First-principles data

At the DFT-PBE level, a sheet of CrSiTe3 shows a highest spin moment of any atom of 2.996 Bohr magnetons. At the DFT-r2SCAN level, orthorhombic NdGeSi (Imma, no. 74) ((001) in-plane biaxial strain of -4.5%) shows a highest spin moment of any atom of 2.879 Bohr magnetons. At the PBE+U level, rhombohedral Bi$_2$FeAlO$_6$ (R3, no. 146) ((0001) in-plane biaxial strain of -2%) (remark: not the ground state) shows a highest spin moment of any atom of 4.109 Bohr magnetons. At the PBE+U level, orthorhombic CdCuMnO$_4$ (Cmcm, no. 63) shows a highest spin moment of any atom of 3.080 Bohr magnetons. At the DFT-r2SCAN level, cubic Ca$_2$TiMnO$_6$ (Fm$\bar{3}$m, no. 225) (in the Sr$_2$TiMnO$_6$ lattice) shows a highest spin moment of any atom of 2.731 Bohr magnetons. According to PBE+U, monoclinic Pd$_2$V$_4$O$_9$F$_2$ (C2/m, no. 12) has a highest spin moment of any atom of 1.400 Bohr magnetons. According to DFT-r2SCAN, monoclinic Lu$_2$CoSi$_4$O$_{12}$ (C2/m, no. 12) has a highest spin moment of any atom of 2.730 Bohr magnetons. According to PBE+U, Gd3FeGaS7 (P63) has a highest spin moment of any atom of 6.870 Bohr magnetons. At the PBE+U level, GdCo2Ga9 (P6/mmm) shows a highest spin moment of any atom of 7.040 Bohr magnetons. In the lab, NiPS3 (C2/m) shows an ordered moment of 1.05 μB (monoclinic layered honeycomb, for Ni, quoted from earlier experiment). According to PBEsol+U, NiPS3 (C2/m) has a highest spin moment of any atom of 1.362 Bohr magnetons. According to DFT-r2SCAN, MnSbS2Br (C2/m) (spins alternating (001) planes) has a highest spin moment of any atom of 4.396 Bohr magnetons. At the DFT-r2SCAN level, orthorhombic Sr$_4$Cr$_2$O$_7$ (Cmce, no. 64) shows a highest spin moment of any atom of 2.810 Bohr magnetons.